Calculated properties

| crystal | space group | case | theory | remark | result | lab value |
|---|---|---|---|---|---|---|
| monoclinic Cs2TeSOF4 | Cm | - | DD-RSH-CAM+SOC | - | calculated smallest direct gap 5.796 eV | - |
| tetragonal Os4Al3Si | P4/mmm | - | PBEsol | - | density of states within about 0.2 eV of the Fermi level 0.567 states/eV per atom; shear modulus (Hill average) 133.8 GPa; Young's modulus (Hill average) 343.4 GPa; elastic constant C11 427.1 GPa; elastic constant C12 193.1 GPa; elastic constant C13 184.2 GPa | - |
| L12 Pt3In | Pm-3m | - | PET-OMat-S (machine-learned potential) | - | volume 16.6 Å³ per atom | volume 15.86 Å³/atom (diffraction) |
| cubic In4SbP3 | Pm-3m | in the In4SbAs3 lattice | HISS | doubtful: the k-mesh, or the interpolation on it, may be too coarse | density of states within about 0.2 eV of the Fermi level 0.370 states/eV per atom | - |
| monoclinic NaLiZn2I6 | Cm | - | r2SCAN | - | mean distance from the Zn site to its 4 nearest neighbours 2.639 Å | - |
| rhombohedral InGa4N4Sb | R3m | - | HSE06 | doubtful: it includes the strain energy of another functional's geometry | formation energy -0.34 eV per atom | - |
| orthorhombic B4PAs2Sb | Pmm2 | +0.5% biaxial strain parallel to (100) | PBEsol+D3(BJ) | - | energy relative to the unstrained cell 0.706 meV/atom; mean in-plane stress, positive in tension 1.790 GPa | - |
| tetragonal CaPb2SnTe4 | P4/mmm | in the SrPb2SnTe4 lattice | HSE06 | - | calculated smallest direct gap 1.265 eV | - |
| Zr2RuSi2 | Immm | - | MACE-MPA-0 (machine-learned potential) | - | formation energy -0.92 eV per atom | - |
| tetragonal K2CdSiTe4 | I-42m | - | DD-RSH-CAM | - | calculated smallest direct gap 2.245 eV | - |
| BaScAgS2Se | Cmcm | at 1 GPa | r2SCAN+D3(BJ)-ATM+SOC | - | volume 23.2 Å³ per atom | - |
| hexagonal ScSe | P6_3/mmc | - | OFR2 | - | formation energy -1.72 eV per atom | - |
| tetragonal Zr2NbAuN | P4/mmm | - | r2SCAN | - | density of states within about 0.2 eV of the Fermi level 0.521 states/eV per atom | - |
| monoclinic BaHfAs2O8 | C2/m | - | HSE06 | - | calculated band gap 6.09 eV | - |
| tetragonal KLiMgSe2 | I-4m2 | - | MACE-MPA-0+D3(BJ) (machine-learned potential) | - | elastic constant C44 6.12 GPa; Poisson's ratio (Hill average) 0.303; longitudinal speed of sound in a polycrystal 3.909 km/s; transverse speed of sound in a polycrystal 2.078 km/s; elastic Debye temperature 238.1 K | - |
| trigonal TiCrSi3C5 | P3m1 | - | SevenNet-0 (machine-learned potential) | - | elastic constant C44 45.34 GPa; Poisson's ratio (Hill average) 0.343; longitudinal speed of sound in a polycrystal 8.395 km/s; transverse speed of sound in a polycrystal 4.105 km/s; elastic Debye temperature 620.7 K | - |